Q: What does r2SCAN+D4 give for AgTe (silver telluride) (Pmmn, #59)?
A: The V/N is 25.9 Å^3/atom.
In experiments on AgTe (Pnma), the volume is 25.74 Å³/atom (diffraction).

Task: estimate the an independent-particle absorption spectrum (r2SCAN, shifted to HSE06's gap) result for Ac7Ca14I28NP6 (P3, #143) (gap: HSE06, wavelength: 589, thickness: 500).
Answer: theoretical energy of the absorption threshold above the fundamental gap 0.06 eV, real refractive index (589 nm) 2.22 and birefringence Δn at 589 nm 0.108

Q: What does r2SCAN+D4 give for the (0 0 1) face of S4Sb3TaTi (P1, #1)?
A: The surface energy σ is 0.14 J/m2.

Task: estimate the r2SCAN+U+rVV10 result for FeHO8S2 (P1, #1).
Answer: mass density 2.86 g/cm^3

Task: estimate the r2SCAN result for O43W14 (P-1, #2).
Answer: V/N 13.9 Å^3/atom

Task: estimate the RPBE result for the (1 1 2) face of TiAl2Ge (titanium aluminum germanide) (I4/mmm, #139) (slab: large) (remark: relaxed again to a volume 8% larger than its try's).
Answer: RPBE ΔE_ads(*Cl) -1.10 eV, RPBE E_ad(OH) -0.86 eV and RPBE adsorption energy of Cl relative to that of OH -0.23 eV

Q: What does r2SCAN give for the (1 3 2) face of HfTi2Si6 (hafnium titanium silicide) (Cmcm, #63)?
A: The vacuum work function is 4.33 eV.

Task: estimate the r2SCAN+U result for Cu2Mn2Mo3O12 (copper manganese molybdenum oxide) (P212121, #19).
Answer: E_form -1.76 eV atom⁻¹